Calculated properties

crystal  symmetry  case  theory  remark  result  experiment
L12 AlPt3  -  Si substituting for Pt, x_Si = 16.7%  DFT-r2SCAN  -  density of states N(E) averaged over approximately E_F ± 0.4 eV 0.392 states/eV per atom  -
S6Ti2W  #162  -  DFT (LDA)  doubtful  mean atomic volume 18 Å^3/atom  -
F6PdSn  #163  -  DFT-r2SCAN  -  a-axis lattice constant 5.094 Å; c 9.901 Å  -
Pt7Ni  Fm-3m  neutral O interstitial, 32-atom cell  PBEsol+DMFT  -  largest paramagnetic-state d-shell local moment at long times 0.707 μB; maximum equal-time d-shell moment 1.089 μB  -
Al4CuTi5(1 0 1)  #123  11.1 Å thick film  DFT-PBEsol  -  E_surf 2.2 J m⁻²  -
MgO8Si2Zn3  #5  neutral Zn-site vacancy (site 1 of 2), 28-atom simulation cell, with respect to the elemental phases  DFT-PBEsol  -  ΔE_f 6.4 eV  -
Cd2MgSe4Zn(11-20)  #156  4.2 Å thick film  DFT-HSE06  -  CBM depth below vacuum 3.3 eV  -
SnZr2  #129  -  DFT-r2SCAN  -  density of states N(E) averaged over approximately E_F ± 0.2 eV 0.735 states/eV per atom  -
NaLi2Sb  Fm-3m  (110) surface, 7.2 Å film  DFT-PBEsol  -  calculated band gap E_g 0.4 eV  -
K4BeAs2  R-3m  Se substituting for As, 1 in 8  r2SCAN+SOC  doubtful: it includes the strain energy of another functional's geometry  substitutional energy -0.5 eV  -
LaNiO2  P4/mmm  -  PBEsol+U  -  density of states N(E) averaged over approximately E_F ± 0.4 eV 0.106 states/eV per atom; spin polarisation near the Fermi level 54.24 %; maximum site-projected spin moment 0.974 μB  -
Au3GeMg4  #123  neutral Mg antisite on the Au site (next to 6 Au and 8 Mg), 32-atom supercell  DFT-PBEsol  -  density of states N(E) averaged over approximately E_F ± 0.4 eV 0.286 states/eV per atom  -
Cu4La3Ru2(0 0 1)  #12  8.0 Å thick film  DFT-HSE06  -  calculated band gap E_g 0.0 eV  -
CuGa2PtY  #129  Au substituting for Pt, sublattice concentration 1/6  DFT-r2SCAN  -  a-axis lattice constant 4.166 Å; c 10.27 Å; average distance from the impurity site to the 5 nearest atoms 2.615 Å; ΔV_atom/V_atom 0.308 %  -
AgAlSr2(0 1 0)  #11  11.6 Å thick film  r2SCAN+SOC  -  density of states N(E) averaged over approximately E_F ± 0.2 eV 0.640 states/eV per atom  -
S6Sc5Y  #12  -  PET-MAD-S 1.6 (machine-learned potential)  -  Voigt–Reuss–Hill shear modulus 54.87 GPa; Hill-averaged Young's modulus 139.1 GPa; ν_H 0.268; isotropic aggregate V_P 6.722 km s⁻¹; polycrystalline shear wave velocity 3.787 km s⁻¹; Debye temperature from elastic constants 476.0 K  -
CMo6N7Nb2  #156  Bi substituting for Mo (site 2 of 6), x_Bi = 16.7%  AM05  -  density of states N(E) averaged over approximately E_F ± 0.4 eV 0.344 states/eV per atom  -
B2K4LiNaP4  #8  -  DFT-PBEsol  -  calculated band gap E_g 1.8 eV  -
C2IrTa4  #11  -  DFT-r2SCAN  -  density of states N(E) averaged over approximately E_F ± 0.4 eV 0.455 states/eV per atom  -
BaMn2Bi2  I4/mmm  -  HSE12  not the ground state  density of states N(E) averaged over approximately E_F ± 0.2 eV 0.215 states/eV per atom; spin polarisation near the Fermi level -26.75 %; maximum site-projected spin moment 4.581 μB  ordered moment = 3.83 μB (for Mn, at 4 K, by neutron diffraction, on a single crystal)
AgLaO8SSe  #156  -  SCAN+rVV10  -  threshold energy for strong absorption (10 per micrometer) 5.293 eV; reflectance at 589 nm 8.437 %; n at 589 nm 1.819; extinction coefficient at 589 nm 0.000; n at 193 nm 1.935; extinction coefficient at 193 nm 0.437  -
CoCr2SSe3  #1  neutral Se-site vacancy (site 3 of 3), 28-atom supercell  DFT-PBEsol  doubtful  density of states N(E) averaged over approximately E_F ± 0.4 eV 0.685 states/eV per atom; spin polarisation near the Fermi level 2.90 %; total spin magnetic moment of the cell 0.967 μB; maximum site-projected spin moment 2.692 μB  -
silver aluminum ditelluride (AgAlTe2)  #122  W substituting for Ag, sublattice concentration 1/8  r2SCAN+D3(BJ)  doubtful: a missing or small moment may come from starting with too little spin, or none  total spin magnetic moment of the cell 1 μB; maximum site-projected spin moment 0.503 μB  -
Hf3TiSe6Te2  P2/m  neutral Ti-on-Te antisite, 24-atom cell, from the pure elements  r2SCAN+D3(BJ)  -  ΔE_f 3.0 eV  -